DFT results

With PET-MAD-S 1.6 (machine-learned potential), we obtain for Sc₂YN₃ (P-3m1, #164) an elastic constant C44 of 146.5 GPa, a polycrystalline Poisson's ratio ν (Hill average) of 0.171, a polycrystalline P-wave velocity of 8.580 km/s, a transverse sound velocity v_t of the polycrystalline aggregate of 5.405 km/s and a Debye temperature from elastic constants of 765.3 K. With SevenNet-l3i5 (machine-learned potential), we obtain for ZnCdMg₂O₄ (P4mm, #99) an elastic constant C44 of 58.38 GPa. Calculations on ZnSe (P6₃mc, #186) (lattice parameters set to ZnS values) with Stillinger-Weber (force field) yield an elastic constant C44 of 66.16 GPa. With PET-OMAD-S (machine-learned potential), we obtain for NbP (I4₁md, #109) an elastic constant C44 of 91.16 GPa, a polycrystalline Poisson's ratio ν (Hill average) of 0.276, a polycrystalline P-wave velocity of 6.752 km/s, a transverse sound velocity v_t of the polycrystalline aggregate of 3.757 km/s and a Debye temperature from elastic constants of 498.8 K. In the lab, NbP (I41md) shows a C44 of 109 GPa (tetragonal non-centrosymmetric, single crystal, 77 K, ultrasound pulse-echo). Calculations on Pd (Fm-3m, #225) with r²SCAN yield an elastic constant C44 of 61.82 GPa, a polycrystalline Poisson's ratio ν (Hill average) of 0.398, a polycrystalline P-wave velocity of 4.488 km/s, a transverse sound velocity v_t of the polycrystalline aggregate of 1.846 km/s and a Debye temperature from elastic constants of 252.6 K. As measured, it has a C44 of 71.73 GPa (cubic, single crystal, 300 K), a Poisson's ratio of 0.39 (polycrystal, 295 K), a longitudinal speed of sound of 4.57 km/s (ultrasonic), a transverse speed of sound of 1900 m/s, or 1.9 km/s (fcc) and a Debye temperature of 275 K (from elastic constants, elastic constants extrapolated to 0 K). With SevenNet-l3i5 (machine-learned potential), we obtain for Cd₄YSbO₄ (P4/mmm, #123) an elastic constant C44 of 17.62 GPa, a polycrystalline Poisson's ratio ν (Hill average) of 0.361, a polycrystalline P-wave velocity of 3.904 km/s, a transverse sound velocity v_t of the polycrystalline aggregate of 1.819 km/s and a Debye temperature from elastic constants of 229.9 K. With GGA-PBE, we obtain for wurtzite InN (P63mc) (remark: doubtful) an elastic constant C44 of 42.82 GPa, a polycrystalline Poisson's ratio ν (Hill average) of 0.312, a hardness (Vickers, empirical estimate) of 7.194 GPa, a polycrystalline P-wave velocity of 5.184 km/s, a transverse sound velocity v_t of the polycrystalline aggregate of 2.709 km/s and a Debye temperature from elastic constants of 354.6 K. Measurements on it find a Vickers hardness of 11.2 GPa and a Debye temperature of 660 K (calorimetric, fit over narrow temperature range, heat capacity Debye fit). Measurements on InN (P63mc) find a C44 of 55 GPa (film, grazing-incidence inelastic x-ray scattering). Calculations on PtRuNb₂ (P4/mmm, #123) with MACE-MPA-0 (machine-learned potential) yield an elastic constant C44 of 71.38 GPa, a polycrystalline Poisson's ratio ν (Hill average) of 0.354, a polycrystalline P-wave velocity of 4.826 km/s, a transverse sound velocity v_t of the polycrystalline aggregate of 2.295 km/s and a Debye temperature from elastic constants of 301.6 K. With PET-MAD-S 1.6 (machine-learned potential), we obtain for WZr₄Si₅ (R-3m, #166) an elastic constant C44 of 100.0 GPa, a polycrystalline Poisson's ratio ν (Hill average) of 0.374, a polycrystalline P-wave velocity of 5.390 km/s, a transverse sound velocity v_t of the polycrystalline aggregate of 2.418 km/s and a Debye temperature from elastic constants of 306.7 K. With MACE-MPA-0 (machine-learned potential), we obtain for SnFe₂Si (P-6m2, #187) an elastic constant C44 of 66.25 GPa, a polycrystalline Poisson's ratio ν (Hill average) of 0.275, a polycrystalline P-wave velocity of 5.498 km/s, a transverse sound velocity v_t of the polycrystalline aggregate of 3.063 km/s and a Debye temperature from elastic constants of 411.5 K. With r2SCAN+rVV10, we obtain for Au (Fm-3m) an elastic constant C44 of 30.10 GPa, a polycrystalline Poisson's ratio ν (Hill average) of 0.440, a polycrystalline P-wave velocity of 3.204 km/s, a transverse sound velocity v_t of the polycrystalline aggregate of 1.048 km/s and a Debye temperature from elastic constants of 137.1 K. Experiment gives it a C44 of 42 GPa (fcc), a Poisson's ratio of 0.42 (fcc, as drawn), a longitudinal speed of sound of 3240 m/s, or 3.24 km/s (293 K, hard-drawn), a transverse speed of sound of 1.2 km/s (polycrystal, 295 K) and a Debye temperature of 164 K (calorimetric). With MACE-MPA-0 (machine-learned potential), we obtain for AlInN₂ (P4/mmm, #123) an elastic constant C44 of 157.0 GPa. With GFN1-xTB (tight binding), we obtain for In₂PAs (P-4m2, #115) an elastic constant C44 of 22.44 GPa, a polycrystalline Poisson's ratio ν (Hill average) of 0.365, a hardness (Vickers, empirical estimate) of 2.705 GPa, a polycrystalline P-wave velocity of 4.057 km/s, a transverse sound velocity v_t of the polycrystalline aggregate of 1.872 km/s and a Debye temperature from elastic constants of 208.7 K. Calculations on CuAu-ordered GaInSb₂ with GGA-PBEsol (remark: doubtful) yield an elastic constant C44 of 31.38 GPa, a polycrystalline Poisson's ratio ν (Hill average) of 0.293, a hardness (Vickers, empirical estimate) of 3.481 GPa, a polycrystalline P-wave velocity of 3.727 km/s, a transverse sound velocity v_t of the polycrystalline aggregate of 2.017 km/s and a Debye temperature from elastic constants of 212.5 K. With PET-OMAD-S (machine-learned potential), we obtain for Li2PbNAs (P4/mmm) an elastic constant C44 of 18.01 GPa. With SevenNet-l3i5 (machine-learned potential), we obtain for Ga₇Sb₂As₅ (R3m, #160) an elastic constant C44 of 23.66 GPa, a polycrystalline Poisson's ratio ν (Hill average) of 0.291, a hardness (Vickers, empirical estimate) of 3.936 GPa, a polycrystalline P-wave velocity of 4.136 km/s, a transverse sound velocity v_t of the polycrystalline aggregate of 2.244 km/s and a Debye temperature from elastic constants of 253.8 K. Calculations on Zr4Al2CN (P-3m1) with PET-OMat-S (machine-learned potential) yield an elastic constant C44 of 86.93 GPa. Calculations on NbAl₂SrO₆ (P4/mmm, #123) with MACE-MPA-0 (machine-learned potential) yield an elastic constant C44 of 133.7 GPa. Calculations on AlHfC₂ (R-3m, #166) with SevenNet-0 (machine-learned potential) yield an elastic constant C44 of 89.83 GPa, a polycrystalline Poisson's ratio ν (Hill average) of 0.284, a polycrystalline P-wave velocity of 6.526 km/s, a transverse sound velocity v_t of the polycrystalline aggregate of 3.586 km/s and a Debye temperature from elastic constants of 533.4 K. Calculations on B1 ZrN with GGA-PBEsol yield an elastic constant C44 of 121.5 GPa, a polycrystalline Poisson's ratio ν (Hill average) of 0.254, a polycrystalline P-wave velocity of 8.063 km/s, a transverse sound velocity v_t of the polycrystalline aggregate of 4.629 km/s and a Debye temperature from elastic constants of 672.6 K. In experiments on it, the C44 is 138 GPa (295 K, neutron scattering), the Poisson's ratio is 0.25 and the Debye temperature is 515 K (B1, calorimetric, computed per mole of metal atoms only, low-temperature specific heat). Calculations on Ti4ZnSnC2 (P-6m2) with PET-OMat-S (machine-learned potential) yield an elastic constant C44 of 63.75 GPa. Calculations on stannite ZnCu₂GeSe₄ with GGA-PBEsol yield an elastic constant C44 of 40.29 GPa, a polycrystalline Poisson's ratio ν (Hill average) of 0.320, a polycrystalline P-wave velocity of 4.375 km/s, a transverse sound velocity v_t of the polycrystalline aggregate of 2.252 km/s and a Debye temperature from elastic constants of 270.4 K. In experiments on ZnCu2GeSe4 (I-42m), the Debye temperature is 260 K (polycrystal, from elastic constants, from ultrasonic pulse-echo speeds of sound). With PET-OMat-S (machine-learned potential), we obtain for Zn₃S₂Se (I-4m2, #119) an elastic constant C44 of 42.27 GPa, a polycrystalline Poisson's ratio ν (Hill average) of 0.290, a polycrystalline P-wave velocity of 4.896 km/s, a transverse sound velocity v_t of the polycrystalline aggregate of 2.664 km/s and a Debye temperature from elastic constants of 319.2 K. Calculations on HfTiSi (P6₃/mmc, #194) with GGA-PBEsol yield an elastic constant C44 of 87.92 GPa, a polycrystalline Poisson's ratio ν (Hill average) of 0.259, a polycrystalline P-wave velocity of 5.499 km/s, a transverse sound velocity v_t of the polycrystalline aggregate of 3.138 km/s and a Debye temperature from elastic constants of 410.4 K. With SevenNet-l3i5 (machine-learned potential), we obtain for AlGaSc₂O₆ (P-6m2, #187) an elastic constant C44 of 112.6 GPa, a polycrystalline Poisson's ratio ν (Hill average) of 0.301, a polycrystalline P-wave velocity of 8.376 km/s, a transverse sound velocity v_t of the polycrystalline aggregate of 4.473 km/s and a Debye temperature from elastic constants of 669.5 K. With MEAM (force field), we obtain for Fe₃Mn (R-3m, #166) an elastic constant C44 of 66.73 GPa, a polycrystalline Poisson's ratio ν (Hill average) of 0.291, a polycrystalline P-wave velocity of 5.910 km/s, a transverse sound velocity v_t of the polycrystalline aggregate of 3.208 km/s and a Debye temperature from elastic constants of 467.1 K. With MACE-MPA-0 (machine-learned potential), we obtain for La2ScGaO6 (P4/mmm) an elastic constant C44 of 85.31 GPa, a polycrystalline Poisson's ratio ν (Hill average) of 0.274, a polycrystalline P-wave velocity of 6.763 km/s, a transverse sound velocity v_t of the polycrystalline aggregate of 3.772 km/s and a Debye temperature from elastic constants of 535.5 K. Calculations on PbGeO3 (R32) with MACE-MPA-0 (machine-learned potential) yield an elastic constant C44 of 34.14 GPa, a polycrystalline Poisson's ratio ν (Hill average) of 0.368, a polycrystalline P-wave velocity of 4.620 km/s, a transverse sound velocity v_t of the polycrystalline aggregate of 2.113 km/s and a Debye temperature from elastic constants of 299.0 K. Calculations on AgLiCl₂ (R3m, #160) with PET-OMat-S+D3(BJ) (machine-learned potential) yield an elastic constant C44 of 3.96 GPa, a polycrystalline Poisson's ratio ν (Hill average) of 0.429, a polycrystalline P-wave velocity of 3.124 km/s, a transverse sound velocity v_t of the polycrystalline aggregate of 1.102 km/s and a Debye temperature from elastic constants of 131.8 K. Calculations on Zr₂LaKO₆ (P4/mmm, #123) with SevenNet-l3i5 (machine-learned potential) yield an elastic constant C44 of 61.02 GPa, a polycrystalline Poisson's ratio ν (Hill average) of 0.285, a polycrystalline P-wave velocity of 7.040 km/s, a transverse sound velocity v_t of the polycrystalline aggregate of 3.860 km/s and a Debye temperature from elastic constants of 524.5 K. With MACE-MPA-0 (machine-learned potential), we obtain for VSc₄N₅ (R-3m, #166) an elastic constant C44 of 142.3 GPa, a polycrystalline Poisson's ratio ν (Hill average) of 0.214, a polycrystalline P-wave velocity of 9.466 km/s, a transverse sound velocity v_t of the polycrystalline aggregate of 5.711 km/s and a Debye temperature from elastic constants of 850.3 K. With GFN1-xTB (tight binding), we obtain for Ga₅P₂As₂Sb (I-4m2, #119) an elastic constant C44 of 35.72 GPa.